Simulation summary

1. trigonal cadmium zinc sulfide (Cd2ZnS3) (space group P3m1), (11-20) face, 8.1 Å slab: HSE06+D3(BJ) calculated lowest direct bandgap 2.882 eV
2. monoclinic Sb4S3Te3 (space group Cm), atomically thin sheet, 1-layer slab: HSE06@PBE calculated lowest direct bandgap 1.383 eV
3. cubic cesium platinum hydride (Cs2PtH6) (space group Fm-3m): HSE06@PBE calculated lowest direct bandgap 4.836 eV
4. monoclinic hafnium dioxide (space group P21/c), (010) face, 7.7 Å slab: HSE06@PBE calculated lowest direct bandgap 3.350 eV; vs experiment: bulk HfO2 (monoclinic, P21/c): smallest direct gap = 5.61 eV (powder, 300 K, diffuse reflectance)